Computed values

1. Al13Os4 [P-1], neutral Al vacancy (site 2 of 7), 34-atom cell: DFT (PBE) mean outward shift of the defect site's first shell of neighbours -0.170 Å, largest shift of a host atom 1.035 Å
2. ilmenite-type LiNbO3 [R-3]: GW (G0W0 from PBE) calculated band gap 5.71 eV [measured: LiNbO3 (R3c): band gap = 4.0 eV (approximate)]
3. GaAl2PAs2 [Cm]: optB88-vdW (remark: doubtful: it includes the strain energy of another functional's geometry) formation energy -0.55 eV/atom
4. ordered W0.5Mo0.5S2 [P-6m2], vanadium substituting for Mo, with 25% vanadium: GFN1-xTB (tight binding) calculated widest gap near the Fermi level 0.442 eV, calculated gap between filled and empty levels 0.000 eV [measured: undoped W0.5Mo0.5S2 (alloy, P63/mmc): band gap = 1.4 eV (photoluminescence at ambient conditions)]
5. ordered Sn0.5Si0.5C [P3m1], neutral vacant Sn site (site 3 of 3), cell size N_atoms = 36: hybrid DFT (HSE06) (remark: doubtful: the moment doesn't fit the electron count, so bands are partly filled on this k-mesh) calculated widest gap near the Fermi level 0.560 eV, calculated gap between filled and empty levels 0.000 eV, net spin moment of the cell 3 μB, largest spin moment on one atom 0.395 μB
6. MnFe2 [P-3m1], (0001) facet, film 7.1 angstroms in thickness: DFT (PBE) (remark: doubtful) work function 3.76 eV
7. LiO4I [I41/a], sheet, 5 layers: PBE0@PBE calculated band gap 4.49 eV
8. FeCoNi [I4mm]: PET-OMat-S (machine-learned potential) formation energy -0.01 eV/atom
9. Zr3CN2 [I4/mmm], Cl substituting for N, substitution level 1/10: LAK density of states within about 0.4 eV of the Fermi level 0.257 states/eV per atom
10. In5AlAs6 [P1], neutral antisite Al on the As sublattice (site 1 of 6), 36-atom host supercell, chemical potentials taken from the elemental phases: r2SCAN+D4 (remark: doubtful: it includes the strain energy of another functional's geometry) formation energy 3.11 eV
11. Ba2SrTi3O9 [P3m1]: rigid-ion Morse (force field) (remark: doubtful) bulk modulus 164 GPa
12. CoCu2 [C2/m]: DFT (PBEsol) volume 11.0 Å³/atom
13. HfPt2S6 [P-31m]: SevenNet-0+D3(BJ) (machine-learned potential) (remark: doubtful: it relaxed to a cell whose proportions differ from the given one's by over 8%) elastic constant C11 92.73 GPa, elastic constant C12 56.83 GPa, elastic constant C13 30.90 GPa, elastic constant C33 53.54 GPa, elastic constant C44 -9.01 GPa
14. YN, (001)-cut slab, ~7 Å thick, outermost Y replaced by Sc: HSE03 calculated band gap 0.67 eV
15. γ-Fe2SiO4 [Fd-3m], B substituting for Si, 1 in 4: DFT (LDA) (remark: doubtful) density of states within about 0.4 eV of the Fermi level 0.496 states/eV per atom, spin polarisation near the Fermi level -45.47 %
16. CaSeO4 [I4_1/a], H substituting for O, substitution level 1/16: HSE06@PBE calculated widest gap near the Fermi level 2.171 eV, calculated gap between filled and empty levels 2.171 eV, net spin moment of the cell 1 μB, largest spin moment on one atom 0.152 μB
17. ordered PbS0.5Te0.5 [C2/m], (010) facet, film 11.0 angstroms in thickness: HSE06@PBE (remark: doubtful: the step to a band edge, which was taken from another method's bands, may not hold here) ionization potential 4.70 eV
18. La2AgCuSi2 [P-6m2], (11-20) surface, 6.4 Å film: RPBE density of states within about 0.2 eV of the Fermi level 0.788 states/eV per atom
19. hexagonal NiSe, (10-10) facet, film 12.6 angstroms in thickness: DFT (r2SCAN) calculated band gap 0.00 eV
20. PdTa2S2Se4, 2D slab: r2SCAN+rVV10 (remark: doubtful) work function 5.42 eV
21. ordered SnS1.25Te0.25Se0.5 [Cm]: DFT (PBEsol) density of states within about 0.4 eV of the Fermi level 0.179 states/eV per atom
22. Ta2O5 [Cmmm]: DFT (PBEsol) calculated smallest direct gap 2.753 eV [measured: Ta2O5 (Amm2): band gap = 4.0 eV (powder, diffuse reflectance)]
23. ordered CaTe0.75Se0.25 [Pm-3m]: DFT (PBEsol) bulk modulus 43 GPa
24. MnFeNi [P3m1], Co substituting for Ni, with 11.1% cobalt: DFT (r2SCAN) (remark: doubtful: the cells may be in different spin or electronic states, so their differences needn't come from the stated change) mean distance from the doped site to its 12 nearest neighbours 2.572 Å